IrFeMn2 (space group Fm-3m) was studied in r²SCAN, where its lattice constant a equals 5.936 Å, its density equals 11.37 g/cm³, its mean distance to the nearest neighbour equals 2.570 Å, its mean distance from Fe to its 8 nearest neighbours equals 2.570 Å and its mean distance from Mn to its 8 nearest neighbours equals 2.570 Å.
Within r²SCAN, In substituting for Pd in δ-Pd2Al3 (space group P-3m1) (1 in 18) is found to have a lattice constant a of 4.248 Å, a lattice constant c of 5.169 Å, a mean distance from the doped site to its 11 nearest neighbours of 2.824 Å and a change in volume per atom of 1.601 %.
Au5Sc (space group P-62m) was studied in r²SCAN, where its lattice constant a equals 5.029 Å and its lattice constant c equals 4.900 Å.
Within PBEsol, Y2Ir2O7 (space group Fd-3m) is found to have a lattice constant a of 10.11 Å, a density of 8.669 g/cm³, a mean distance to the nearest neighbour of 2.046 Å and a mean distance from Y to its 8 nearest neighbours of 2.370 Å. Experimentally, it has a = 10.176 Å (polycrystal, 295 K).
Al_Mn in MnNaCl3 (space group R-3) (substitution level 1/6) was studied in PBEsol, where its lattice constant a equals 6.502 Å, its lattice constant c equals 18.42 Å, its mean distance from the doped site to its 6 nearest neighbours equals 2.371 Å and its change in volume per atom equals -0.984 %.
CuTiZr (space group P4/nmm) was studied in r²SCAN, where its lattice constant a equals 3.076 Å and its lattice constant c equals 10.87 Å.
Within r²SCAN, Hg2CdS2Se (space group Cmc2_1) is found to have a lattice constant a of 12.71 Å, a lattice constant b of 7.343 Å and a lattice constant c of 6.926 Å.
Ru_Al in Al2Ti5C3 MAX phase (substitution level 1/8) was studied in r²SCAN, where its lattice constant a equals 3.052 Å, its lattice constant c equals 48.39 Å, its mean distance from the doped site to its 12 nearest neighbours equals 2.941 Å and its change in volume per atom equals -1.049 %.
Within HSE06, MgZn2Se2Te (space group Cm) is found to have a lattice constant a of 13.87 Å, a lattice constant b of 4.198 Å, a lattice constant c of 5.930 Å, a density of 4.680 g/cm³, a mean distance to the nearest neighbour of 2.516 Å and a β of the conventional cell of 115.1 °.
ZrPbO3 (space group Imma) was studied in r²SCAN, where its lattice constant a equals 5.857 Å, its lattice constant b equals 8.196 Å and its lattice constant c equals 5.896 Å.
Cl_C in AlTi3C (space group R-3m) (substitution level 1/7) was studied in r²SCAN, where its lattice constant a equals 5.944 Å, its lattice constant c equals 7.285 Å, its mean distance from the doped site to its 6 nearest neighbours equals 2.245 Å and its change in volume per atom equals 2.702 %.
Zn2V9Si16 (space group C2) (middle dopant pair) was studied in r²SCAN, where its lattice constant a equals 13.49 Å, its lattice constant b equals 7.894 Å, its lattice constant c equals 7.826 Å and its shortest distance between the two Zn atoms equals 2.988 Å.
Nb_Zn in ilmenite-type ZnGeO3 (substitution level 1/8) was studied in r²SCAN, where its lattice constant a equals 4.981 Å, its lattice constant c equals 14.14 Å, its mean distance from the doped site to its 3 nearest neighbours equals 2.161 Å and its change in volume per atom equals 2.664 %.
Within r²SCAN, As_O (site 2 of 7) in β-V2Mg2O7 (7.14% As doping) is found to have a lattice constant a of 4.854 Å, a lattice constant b of 5.548 Å, a lattice constant c of 11.41 Å, a mean distance from the doped site to its nearest neighbour of 1.906 Å and a change in volume per atom of 9.365 %.
Au_Ni in Ni2Pt2FeMn (space group P1) (substitution level 1/8) was studied in PBEsol, where its lattice constant a equals 2.679 Å, its lattice constant b equals 4.478 Å, its lattice constant c equals 6.384 Å, its mean distance from the doped site to its 12 nearest neighbours equals 2.696 Å and its change in volume per atom equals 2.873 %.
Cd_In in Sn2InPd3 (space group C2/m) (substitution level 1/6) was studied in r²SCAN, where its lattice constant a equals 7.107 Å, its lattice constant b equals 12.21 Å, its lattice constant c equals 5.572 Å, its mean distance from the doped site to its 6 nearest neighbours equals 2.789 Å and its change in volume per atom equals -0.035 %.